Calculated properties

We ran r2SCAN+U on Co-åkermanite (Ca2CoSi2O7) and found that its bulk modulus B is 97 GPa. We ran r2SCAN+rVV10 on Li2PdGa in F-43m and found that its bulk modulus B is 78 GPa. Experiment gives NiWO4 (P2/c) a bulk modulus of 137 GPa (monoclinic wolframite, powder, high-pressure synchrotron XRD). We ran r2SCAN+U+rVV10 on NiWO4 in P2/c and found that its bulk modulus B is 181 GPa. When AcNiZn2 in Cmcm is calculated with r²SCAN, the bulk modulus B is 72 GPa. In experiments on FeN (P63/mmc), the bulk modulus is 185 GPa (single crystal, single-crystal synchrotron XRD in a diamond anvil cell). When FeN in F-43m is calculated with r2SCAN+rVV10, the bulk modulus B is 171 GPa. When Mn11Pd21 in P4/mmm is calculated with r²SCAN, the bulk modulus B is 152 GPa. When BaRh5P3 in Cmcm is calculated with r²SCAN, the bulk modulus B is 166 GPa. We ran r²SCAN on TiCoSi in Pnma and found that its bulk modulus B is 186 GPa. We ran r²SCAN on Dy5Ni2Sb in I4/mcm and found that its bulk modulus B is 69 GPa. When Sr6Y3Cu8FeO22 in P2/m is calculated with r2SCAN+U, the bulk modulus B is 141 GPa. When Mo2GaC MAX phase in P63/mmc is calculated with r²SCAN, the bulk modulus B is 204 GPa. We ran r²SCAN on Mn2Co21B6 in Fm-3m and found that its bulk modulus B is 201 GPa.